DFT results

As measured, NaSbTe2 (alloy, Fm-3m) has a band gap of 0.47 eV. Calculations on NaSbTe₂ (space group Cc) with HSE06 yield a calculated band gap of 0.94 eV.

With r2SCAN+rVV10, we obtain for Bi2GaAlO6 (space group Cm) an E_form of -2.03 eV per atom.

With r²SCAN, we obtain for Fe₈Mo₂Nb₂Y (space group P6/mmm) (remark: the magnetic order is undecided) a highest magnetic moment on any atom of 2.76 μ_B, a saturation magnetic polarisation Js of 0.00 T, an absolute DOS spin polarization at EF of 0.0 % and an energy advantage of parallel spin alignment over the best alternative arrangement of -3.6 meV per magnetic atom.

Calculations on Cs3Ru2O8 (space group R-3m) with r²SCAN (remark: the magnetic order is undecided) yield a net magnetization of 0.23 μB per atom.

With r²SCAN, we obtain for perovskite NiNaF₃ a ρ_calc of 4.11 g/cc and an E_coh of 4.25 eV per atom.

Calculations on cubic SrCsCl₃ (space group Pm3̄m) with PBE yield a mean atomic volume of 37.5 Å^3/atom.

Calculations on PrSbTe (space group Pnma) with PBE yield a ρ_calc of 6.97 g/cc and a formation energy ΔEcp relative to the most competing phases of 19 meV per atom.

With r²SCAN, we obtain for PuRbO₃ (space group I4/mcm) a mean atomic volume of 16.3 Å^3/atom.

Calculations on TaV6Ir (space group Pm-3) with r²SCAN yield a net magnetization of 0.00 μB per atom.

Calculations on ThCrSe₃ (space group Pnma) with r²SCAN yield a ρ_calc of 7.26 g/cc, a formation energy ΔEcp relative to the most competing phases of 3 meV per atom and an E_coh of 4.92 eV per atom.

With r²SCAN, we obtain for CoNb₂B₂H (space group P4/mbm) a ρ_calc of 7.71 g/cc, a formation energy ΔEcp relative to the most competing phases of 21 meV per atom, an E_coh of 5.93 eV per atom and a density of states at the Fermi level of 0.34 per eV per atom.

With r²SCAN, we obtain for NiFeW₂Si₂ (space group Cmcm) a highest magnetic moment on any atom of 1.39 μ_B, a saturation magnetic polarisation Js of 0.00 T, an absolute DOS spin polarization at EF of 0.0 % and an energy advantage of parallel spin alignment over the best alternative arrangement of -27 meV per magnetic atom.

With r2SCAN+U, we obtain for FeVO₅P (space group C2/c) an E_form of -2.33 eV per atom.

Calculations on Pb₂OI₂ (space group Ibam) with r2SCAN+rVV10 yield a mean atomic volume of 31.7 Å^3/atom.

With r²SCAN, we obtain for TlPt₅Si (space group P4/mmm) an E_form of -0.38 eV per atom.

Calculations on Fe₅Ge₃O₁₂ (space group P1) with r2SCAN+U (remark: the magnetic order is undecided) yield a highest magnetic moment on any atom of 3.89 μ_B, a saturation magnetic polarisation Js of 0.00 T and an energy advantage of parallel spin alignment over the best alternative arrangement of -65 meV per magnetic atom.

Calculations on SnHf₂O₆ (space group P2₁/c) with r2SCANh yield a calculated minimum vertical gap between the valence and conduction bands of 5.03 eV, a calculated fundamental gap including spin–orbit effects of 4.98 eV, a ρ_calc of 9.10 g/cc and a formation energy ΔEcp relative to the most competing phases of 45 meV per atom.

Experiment gives AlFe3 (D03, Fm-3m) an ordered moment of 1.46 μB (for Fe, 298 K, A site, neutron diffraction). Experiment gives AlFe3 (Fm-3m) a saturation magnetisation of 1.1 T (293 K). With PBE, we obtain for AlFe₃ (space group P6₃/mmc) a highest magnetic moment on any atom of 2.26 μ_B, a saturation magnetic polarisation Js of 1.58 T, an absolute DOS spin polarization at EF of 52 % and an energy advantage of parallel spin alignment over the best alternative arrangement of 57 meV per magnetic atom.

With r²SCAN, we obtain for CoNi₂Li₃O₆ (space group C2) a mean atomic volume of 8.2 Å^3/atom.

With r²SCAN, we obtain for Mn₄ScY (space group F4̄3m) a mean atomic volume of 18.9 Å^3/atom.

With r2SCANh, we obtain for ordered SiSe₀.₅S₁.₅ (space group P222₁) an E_form of -0.69 eV per atom.

With HSE06, we obtain for ScLiSe₂ (space group C2/m) a calculated minimum vertical gap between the valence and conduction bands of 1.49 eV.

With r2SCAN+U+rVV10, we obtain for Cr₅Li₁₃O₁₈ (space group C2/c) (remark: the magnetic order is undecided) a highest magnetic moment on any atom of 1.63 μ_B and a saturation magnetic polarisation Js of 0.28 T.

With r²SCAN, we obtain for TlSbO₃ (space group Fd3̄m) an E_form of -1.32 eV per atom.